How well do first-principles methods describe TiO (P-62m)?

Lattice constant c: calculated: DFT-PBE 2.876 Å; DFT-r2SCAN 2.867 Å; DFT-PBEsol 2.838 Å; DFT (LDA) 2.81 Å | measured: 2.877 Å (single crystal, X-ray diffraction)
Lattice constant a: calculated: DFT-PBEsol 4.956 Å; DFT-r2SCAN 4.979 Å; DFT-PBE 5.023 Å; DFT (LDA) 4.924 Å | measured: 4.994 Å (single crystal, X-ray diffraction)